SrMgAu5 (I-4m2) by PET-MAD-S 1.6 (machine-learned potential) → bulk modulus 86 GPa
RbBrF$_6$ (R-3m, no. 166) by r2SCAN meta-GGA → volume 16 Å³ per atom
Hg$_2$Li$_2$TeSe (C2/m, no. 12) by r2SCAN meta-GGA → density 6.470 g/cm³, mean distance to the nearest neighbour 2.600 Å, lattice constant a 19.36 Å, lattice constant b 4.713 Å, lattice constant c 7.529 Å, β of the conventional cell 111.7 °
Na$_2$CsAs (Fm-3m, no. 225) by PET-OMAD-S (machine-learned potential) (remark: without LO-TO splitting) → highest zone-center phonon frequency 145 cm⁻¹
Nb$_2$MgO$_6$ (C2/m, no. 12), on the lattice of MgV2O6 by r2SCAN meta-GGA (remark: without LO-TO splitting) → highest zone-center phonon frequency 949 cm⁻¹ [experiment: Nb2MgO6 (Pbcn): highest zone-centre phonon 906.8 cm⁻¹ (powder, doped, Raman)]
As4S3O (P1), +3% biaxial strain in the (001) plane, other dimensions held by r²SCAN+D3(BJ) → energy relative to the unstrained cell 10.76 meV/atom, mean in-plane stress, positive in tension 2.399 GPa
Ag$_4$V$_3$ (P6/mmm, no. 191), on the lattice of V3Pd4 by DFT (PBEsol) → resistivity at 300 K 40 μΩ cm
LuNaTe$_2$ (R-3m, no. 166) by DFT (PBEsol) → long-wavelength refractive index (mean over directions) 2.804, birefringence (extraordinary less ordinary index) -0.483
Ga3Al2AsSb4 (Imm2), +1.5% uniaxial strain along [010] by HSE06 hybrid DFT → theoretical band gap 0.9 eV
Sb$_2$SnSe$_5$ (P1, no. 1), -0.8% biaxial strain in the (001) plane by r²SCAN+D3(BJ) → longest distance from Sn to its first shell of neighbours 2.564 Å, strain normal to the (001) plane 0.583 %
Be$_2$Cd$_3$S$_4$Te (R3m, no. 160) by TM → theoretical band gap 1.2 eV
Hg$_2$Cd$_4$Se$_4$TeS (Cm, no. 8) by r2SCAN meta-GGA → volume 29 Å³ per atom